1. orthorhombic aluminum oxychloride (Pmmn), under uniaxial strain of +1% in the [100] direction: PBE+D3(BJ) lattice parameter a 3.181 Å, cell length b 3.623 Å, unit-cell parameter c 7.812 Å, mass density 2.893 g/cm3, nearest-neighbor distance averaged over all atoms 2.012 Å, minimum first-shell distance around O 1.865 Å; vs experimental value: AlOCl (Pmmn): a = 3.61, b = 3.62, c = 7.67 Å (diffraction, on the paper's own axes); unstrained AlOCl (Pmmn): density 2.6 g/cm³ (powder, X-ray density, X-ray diffraction)
2. orthorhombic ordered ZnSe0.2Te0.8 (Imm2), +1.5% (001) biaxial strain: DFT-r2SCAN lattice parameter a 4.328 Å, cell length b 21.64 Å, unit-cell parameter c 5.908 Å, mass density 5.501 g/cm3, nearest-neighbor distance averaged over all atoms 2.583 Å, minimum first-shell distance around Zn 2.479 Å
3. tetragonal SnMg2SiN4 (I-4): DFT-PBEsol lattice parameter a 4.711 Å, unit-cell parameter c 8.798 Å, mass density 4.277 g/cm3, nearest-neighbor distance averaged over all atoms 1.885 Å, minimum first-shell distance around Mg 2.074 Å, maximum first-shell Mg–neighbour separation r_max 2.115 Å
4. chalcopyrite silver indium selenide (I-42d), P = 1.5 GPa: DFT-PBEsol lattice parameter a 6.012 Å, unit-cell parameter c 11.76 Å, mass density 5.948 g/cm3, nearest-neighbor distance averaged over all atoms 2.583 Å, minimum first-shell distance around Ag 2.581 Å, maximum first-shell Ag–neighbour separation r_max 2.581 Å; vs experimental value: AgInSe2 (chalcopyrite, I-42d) at ambient pressure: a = 6.102, c = 11.69 Å (298 K), density 5.81 g/cm³ (X-ray)
5. monoclinic LiInO (C2/m), P = 2 GPa: DFT-r2SCAN lattice parameter a 6.266 Å, cell length b 7.130 Å, unit-cell parameter c 8.497 Å, mass density 4.824 g/cm3, nearest-neighbor distance averaged over all atoms 1.990 Å, minimum first-shell distance around In 2.053 Å
6. orthorhombic SnIn (C222): DFT-PBEsol lattice parameter a 3.133 Å, cell length b 8.082 Å, unit-cell parameter c 16.84 Å, mass density 7.274 g/cm3, nearest-neighbor distance averaged over all atoms 3.013 Å, minimum nearest-neighbour distance for Sn 2.996 Å
7. orthorhombic Au3Na4 (Cmmm), +1% (001) biaxial strain: DFT-PBEsol lattice parameter a 5.007 Å, cell length b 20.21 Å, unit-cell parameter c 2.830 Å, mass density 7.917 g/cm3, nearest-neighbor distance averaged over all atoms 2.830 Å, minimum first-shell distance around Au 2.830 Å
8. hexagonal manganese telluride (P63/mmc), +1% (11-20) biaxial strain: DFT-PBEsol lattice parameter a 3.995 Å, mass density 7.075 g/cm3, nearest-neighbor distance averaged over all atoms 2.773 Å, minimum first-shell distance around Mn 2.773 Å, strain along the (11-20) plane normal -0.617 %; vs experimental value: unstrained MnTe (NiAs type, P63/mmc): a = 4.132, c = 6.712 Å; unstrained MnTe (hexagonal, P63/mmc): density 6 g/cm³ (298 K)
9. rhombohedral CuAg3Cl2Br2 (R-3m), P = 4 GPa: DFT-PBE lattice parameter a 3.819 Å, unit-cell parameter c 38.76 Å, mass density 6.286 g/cm3, nearest-neighbor distance averaged over all atoms 2.704 Å, minimum first-shell distance around Ag 2.754 Å, maximum first-shell Ag–neighbour separation r_max 2.827 Å
10. orthorhombic ZnAgF3 (Cmcm), P = 16 GPa: DFT-PBE lattice parameter a 2.970 Å, cell length b 9.853 Å, unit-cell parameter c 7.651 Å, mass density 6.829 g/cm3, nearest-neighbor distance averaged over all atoms 2.090 Å, average Ag-site bond length (6 nearest neighbors) 2.471 Å
11. hexagonal ordered Ta0.5Nb0.5C (P-6), +1.2% (0001) biaxial strain: DFT-PBEsol lattice parameter a 5.309 Å, unit-cell parameter c 5.946 Å, mass density 10.22 g/cm3, nearest-neighbor distance averaged over all atoms 2.158 Å, minimum first-shell distance around C 2.138 Å, maximum first-shell C–neighbour separation r_max 2.209 Å
12. rhombohedral V2Ti6C5 (R-3m): DFT-PBE lattice parameter a 6.056 Å, unit-cell parameter c 14.74 Å